When trigonal Pd2BaLiGe2 in P-3m1 is calculated with r²SCAN, the density of electronic states at εF is 0.42 per eV per atom. When tetragonal Ir2TiZrSr in I-4m2 is calculated with r²SCAN, the CIE L* is 73, the a* (CIELAB colour) is -2, the CIELAB b* is 1 and the colour coordinate C* (CIELAB) is 2. When orthorhombic GaZnCuRu in Pmmm is calculated with r²SCAN, the Ru-4d N(EF) per eV per Ru atom is 0.72, the Cu-3d N(EF) per eV per Cu atom is 0.11, the Zn-3d N(EF) per eV per Zn atom is 0.013, the Ga-4s N(EF) per eV per Ga atom is 0.027 and the Ga-4p N(EF) per eV per Ga atom is 0.29. When tetragonal Rh5NbSi in P4/mmm is calculated with r²SCAN, the bare Drude plasma energy is 5.01 eV, the lowest plasmon energy is 22.38 eV, the solar absorptance of an opaque sample is 39 %, the daylight transmission at 10 nm thickness is 14 %, the energy width ΔE of the hyperbolic window is 0.00 eV and the interband ε2 averaged over 800–2500 nm is 39. When monoclinic La5SrSe6 in C2/m is calculated with r²SCAN+rVV10 (remark: metallic, and in good metals electrons carry most of the heat), the bulk modulus divided by modulus of rigidity is 1.97, the longitudinal wave velocity is 4.40 km s⁻¹, the sound velocity vT (shear mode) is 2.42 km s⁻¹, the Debye sound velocity vD is 2.70 km s⁻¹, the Debye temperature is 263 K and the minimum lattice thermal conductivity is 0.55 W/(m K). We ran r²SCAN on Co6NiRh in Amm2 and found that its Co-3d N(EF) per eV per Co atom is 0.77, its Ni-3d N(EF) per eV per Ni atom is 0.70 and its Rh-4d N(EF) per eV per Rh atom is 0.62. We ran r²SCAN on orthorhombic Sc4O in Cmce and found that its minimum Sc–O interatomic distance is 2.23 angstrom. When monoclinic Cs2I4O11 in P2_1/c is calculated with r²SCAN, the electron band mass is 2.40 m_0. When monoclinic C13H13N3O2 in P2_1 is calculated with r²SCAN+rVV10, the hole eff. mass (b direction) is 1.6 m_0 and the hole effective mass along [100] is 4.8 m_0. We ran r²SCAN on orthorhombic TiO5Se in Pnma and found that its electric field gradient (EFG) Vzz at titanium nuclei is 3.94 ×10²¹ V/m², its asymmetry parameter of the electric field gradient at Ti is 0.76, its absolute value of the nuclear quadrupole coupling constant of titanium is 23.5 MHz, its highest pure quadrupole resonance frequency of titanium is 4.73 MHz, its electric field gradient (EFG) Vzz at selenium nuclei is 1.33 ×10²¹ V/m² and its asymmetry parameter of the electric field gradient at Se is 0.08. When triclinic C20H18F8I2N4O2 in P-1 is calculated with r²SCAN+rVV10, the effective electron mass at 4° to the a direction is 4.6 m_0 and the effective mass mn* for electrons 10° away from the c axis is 8.0 m_0. When monoclinic SnCrKS4 in Pm is calculated with r²SCAN, the net magnetic moment μ is 0.0 μ_B/atom. When hexagonal PdCo3 in P-6m2 is calculated with r²SCAN, the μ_Pd is 0.31 μB. We ran r²SCAN on trigonal Cu2YCaGe2 in P-3m1 and found that its heat of formation is -0.6 eV atom⁻¹. When inverse weberite MnGaF5·2H2O is calculated with r²SCAN+U, the electric field gradient (EFG) Vzz at hydrogen nuclei is 3.76 ×10²¹ V/m², the asymmetry parameter of the electric field gradient at H is 0.15, the absolute value of the nuclear quadrupole coupling constant of hydrogen is 0.260 MHz and the highest pure quadrupole resonance frequency of hydrogen is 0.204 MHz. We ran r²SCAN on Fe3Pt in Pmmm and found that its net magnetic moment μ is 2.3 μ_B/atom. In experiments on Fe0.75Pt0.25 (Pm-3m), the saturation moment per atom is 2.15 μB.